Calculated properties

When orthorhombic LaMo₂N₆Y in Amm2, #38 ((010) plane strained biaxially by -0.75%) is calculated with r²SCAN, the frequency of the lowest Γ-point optical mode (negative values denote imaginary frequencies) is 87.03 cm-1.
When MoPt2-type VPt2 in Immm (-0.75% biaxial strain in the (010) plane) is calculated with rev-vdW-DF2, the calculated energy gap is 0.00 eV.
When monoclinic Br₄CsInRb₂ in P2/m, #10 is calculated with PBEsol, the effective mass of electrons is 0.58 mₑ.
When orthorhombic AlZr₅ in Cmmm, #65 is calculated with PBEsol, the volume per atom is 21.0 Å^3/atom.
We ran evGW0@r²SCAN on rhombohedral AlCdSbTe in R3m, #160 and found that its calculated minimum vertical band gap is 2.004 eV.
When monoclinic Ba₆S₅Te in C2/m, #12 (+6.75% [001]/[010] shear strain) is calculated with LDA, the calculated minimum vertical band gap is 1.814 eV.
We ran CHGNet 0.3.0 (machine-learned potential) on ZrNbSi2O7 in C2 (remark: without LO-TO splitting) and found that its highest phonon wavenumber at q = 0 (without LO–TO splitting) is 1039 cm-1.
We ran HSE06 on hexagonal HgMg₂O₃ in P6̄m2, #187 and found that its calculated energy gap is 0.59 eV.
We ran r²SCAN+D3(BJ) on ZrTaSnS6 in P3m1 (at 3 GPa) and found that its dilatation ΔV/V is -6.633 %.
We ran LDA on monoclinic CCa₂Os₂Si₂ in C2/m, #12 (remark: doubtful: it includes the strain energy of another functional's geometry) and found that its E_f is -0.51 eV per atom.
When cubic LaMg₄Y in F4̄3m, #216 ((110) plane strained biaxially by -4.5%) is calculated with HSE06, the frequency of the lowest Γ-point optical mode (negative values denote imaginary frequencies) is 55.58 cm-1.
When orthorhombic GeHfO₄ in Pmmm, #47 is calculated with PBEsol (remark: doubtful: two programs disagree under PBEsol), the static dielectric constant is 29.1.
When tetragonal Cu₃Hf₂Rh in P4mm, #99 is calculated with LDA, the density of states within about 0.2 eV of the Fermi energy is 0.511 states/eV per atom.
We ran LAK on monoclinic Cd₂PSb₃Sn₂ in C2, #5 (remark: doubtful: it includes the strain energy of another functional's geometry) and found that its E_f is -0.12 eV per atom.
We ran evGW@r²SCAN on rhombohedral AsGa₃InP₃ in R3m, #160 and found that its calculated minimum vertical band gap is 1.388 eV.
When BeZnSi2Sb2P2 in C2 is calculated with PBEsol, the calculated energy gap is 0.33 eV.
When tetragonal AlCuIr₂ in P4/mmm, #123 is calculated with AM05, the E_f is -0.35 eV per atom.
We ran Tersoff (force field) on trigonal Ge₅Si in P3m1, #156 (uniaxial strain ∥ [0001]: -0.8%) and found that its volume per atom is 22.0 Å^3/atom.
We ran r²SCAN on cubic CuGeLa₂ in Fm3̄m, #225 and found that its density is 6.745 g/cm³, its mean NN distance is 3.211 Å, its unit-cell edge length a is 7.415 Å and its mean bond length between the Cu site and its 8 nearest neighbours is 3.211 Å.
We ran HSE06 on Li2Nb2Se3O in P3m1 (remark: without LO-TO splitting) and found that its highest phonon wavenumber at q = 0 (without LO–TO splitting) is 502 cm-1.
When monoclinic AgAu₂Cu₂ in C2/c, #15 is calculated with PBEsol, the frequency of the lowest Γ-point optical mode (negative values denote imaginary frequencies) is 38.32 cm-1.
We ran PET-OMAD-S (machine-learned potential) on tetragonal BiPTl₂ in I4̄2d, #122 and found that its frequency of the lowest Γ-point optical mode (negative values denote imaginary frequencies) is 17.59 cm-1.
We ran LDA on tetragonal Ge₂NY₄ in I4/mmm, #139 (remark: doubtful: it includes the strain energy of another functional's geometry) and found that its E_f is -1.23 eV per atom.
When triclinic F₆PtSc in P1̄, #2 is calculated with PET-OMat-S (machine-learned potential), the isotropic shear modulus μ (Hill approximation) is 18.41 GPa, the Hill Young's modulus EH is 40.65 GPa, the VRH Poisson's ratio is 0.104, the longitudinal acoustic velocity (polycrystalline average) is 2.920 km s⁻¹, the transverse wave speed cT in a polycrystalline solid is 1.941 km s⁻¹ and the Debye characteristic temperature from elastic data is 256.0 K.
We ran LDA on LaZn2 in P6/mmm and found that its volume per atom is 21.1 Å^3/atom. In experiments on LaZn2 (Imma), the volume is 23.00 Å³/atom (diffraction).
We ran r²SCAN on trigonal Ca₂SrTe₃ in P3̄m1, #164 and found that its reciprocal of the direction-averaged inverse hole effective mass is 0.360 mₑ.
When orthorhombic SnTi₂Zn₂ in Cmmm, #65 (same cell size and shape as Sc₂Zn₂Sn) is calculated with LDA, the density of states within about 0.2 eV of the Fermi energy is 0.849 states/eV per atom.
When tetragonal CdGeRu₃Si in I4/mmm, #139 (same cell size and shape as Ru₃ZnSiGe) is calculated with PBEsol, the density of states within about 0.4 eV of the Fermi energy is 0.551 states/eV per atom.
When orthorhombic S₂SnSr in Pmc2₁, #26 is calculated with rVV10, the transverse wave speed cT in a polycrystalline solid is 2.333 km s⁻¹ and the Debye characteristic temperature from elastic data is 257.6 K.
When rhombohedral Ba₃Lu₄O₉ in R32, #155 is calculated with MACE-MPA-0+D3(BJ) (machine-learned potential) (remark: without LO-TO splitting), the highest phonon wavenumber at q = 0 (without LO–TO splitting) is 668 cm-1.
We ran r²SCAN on tetragonal Al₂SiZr in I4/mmm, #139 and found that its K0 is 118 GPa.
We ran PBEsol on KRhS2 in P-3m1 (remark: doubtful) and found that its static dielectric constant is 11.9.